Computed values

HSE predicts that Mg2CrMoO8 in Amm2 (-2.25% uniaxial strain along [100], other dimensions held) (remark: doubtful: the run may have ended in a false, metastable or unconverged electronic or spin state) has a calculated energy band gap of 3.87 eV.

r²SCAN predicts that H₄NF Ih (-1% biaxial strain in the (0001) plane) has a calculated energy band gap of 6.58 eV.

PBE+D3(BJ) predicts that 1T-platinum(IV) selenide (+2.4% biaxial strain in the (0001) plane) has a calculated energy band gap of 0.00 eV. In the lab, PtSe2 (1T, P-3m1) shows a band gap of 0.62 eV (film, bilayer, scanning tunneling spectroscopy).

PBE0 gives orthorhombic Ca₆As₂Cl₃Br₃ in No. 47 a calculated energy band gap of 3.21 eV.

revPBE predicts that trigonal Mo₄Ti₈CN₃ in No. 164 (at 4 GPa) has a calculated energy band gap of 0.00 eV.

GGA-PBE gives tetragonal lead calcium zirconium oxide PbCaZr₂O₆ in No. 123 a calculated energy band gap of 3.16 eV.

PBE+rVV10L predicts that tetragonal hafnium molybdenum selenide HfMoSe₄ in No. 123 has a calculated energy band gap of 0.00 eV.

r²SCAN predicts that cubic intermetallic RuMo₂Al in No. 225 has a calculated energy band gap of 0.00 eV.

r2SCAN+D3(BJ) gives monoclinic zinc aluminum tin nitride ZnAl₆SnN₈ in No. 6 a calculated energy band gap of 2.72 eV.

LDA predicts that tetragonal hafnium vanadium oxide HfVO₄ in No. 119 (started as I-4m2) has a calculated energy band gap of 0.00 eV.

GGA-PBE predicts that rhombohedral VTi₃C₂N₂ in No. 166 (+0.8% uniaxial strain along [0001]) has a calculated energy band gap of 0.00 eV.

LDA gives zinc-blende GaN in F-43m (+3% uniaxial strain along [111]) a calculated energy band gap of 1.33 eV. Experimentally, unstrained GaN (zincblende, F-43m) has a band gap of 3.3 eV (0 K, direct).

GGA-PBEsol gives trigonal HgZn₂S₂Se in No. 156 a calculated energy band gap of 0.00 eV.

HSE06@PBE predicts that BaPSe3 in P21/c (+0.8% uniaxial strain along [001]) has a calculated energy band gap of 3.06 eV.

HSE gives AlInGa2O6 in P-3m1 (+1% biaxial strain in the (0001) plane) a calculated energy band gap of 3.81 eV.

GGA-PBE predicts that VNbO4 in Pmmm has a calculated energy band gap of 0.00 eV.

HSE06@PBE predicts that spinel cadmium indium oxide in No. 227 has a calculated energy band gap of 2.45 eV.

GGA-PBE predicts that monoclinic zirconium tin carbide ZrSn₃C₄ in No. 6 (at 3 GPa) has a calculated energy band gap of 0.00 eV.

GGA-PBEsol gives NaAg3I4 in P-43m (+0.75% biaxial strain in the (001) plane) a calculated energy band gap of 1.66 eV.

PBE+D3 gives hexagonal cesium sodium selenide Cs₅NaSe₃ in No. 189 (on the lattice of Rb5NaSe3) a calculated energy band gap of 1.36 eV.

GLLB-SC predicts that orthorhombic Tl₂ClI in No. 38 (-3% uniaxial strain along [100]) has a calculated energy band gap of 2.76 eV.

GGA-PBE predicts that rhombohedral tin silicide Sn₅Si₉ in No. 160 has a calculated energy band gap of 0.00 eV.

GGA-PBE gives Cs2NaInCl6 in Fm-3m a calculated energy band gap of 2.97 eV. Measurements on it find an optical gap of 4.9 eV (powder, UV-vis absorption).

HSE06+D3(BJ)-ATM predicts that orthorhombic hafnium zirconium titanium oxide HfZrTi₂O₈ in No. 25 (+1.2% uniaxial strain along [001]) has a calculated energy band gap of 3.64 eV.

PBE0 gives orthorhombic BiAgPCl in No. 31 (+1.5% uniaxial strain along [100], other dimensions held) a calculated energy band gap of 1.57 eV.

HSE predicts that trigonal TiSiC₂ in No. 156 (+1.5% biaxial strain in the (0001) plane) has a calculated energy band gap of 1.81 eV.

revPBE+D3 gives tetragonal indium(II) sulfide (InS) in No. 140 (-1.5% uniaxial strain along [110]) a calculated energy band gap of 0.42 eV. Experiment gives unstrained InS (orthorhombic, Pnnm) a band gap of 2.11 eV (single crystal, 10 K, optical absorption).

GGA-PBEsol gives monoclinic intermetallic ZrZn₃ in No. 12 (on the lattice of ZrAl3) a calculated energy band gap of 0.00 eV.

GGA-PBEsol predicts that orthorhombic intermetallic Pt₃PdZn₄ in No. 25 (+2.25% biaxial strain in the (001) plane) has a calculated energy band gap of 0.00 eV.

GGA-PBE gives rhombohedral intermetallic RhPt in No. 166 (-1.6% biaxial strain in the (0001) plane) a calculated energy band gap of 0.00 eV.

HSE06@PBE predicts that ZnTe in F-43m (at 4 GPa) has a calculated energy band gap of 2.33 eV. When ZnTe (F-43m) at ambient pressure is measured, the band gap is 2.39 eV (2 K).

HSE06@PBE predicts that monoclinic SnGe₃O₇ in No. 5 has a calculated energy band gap of 2.42 eV.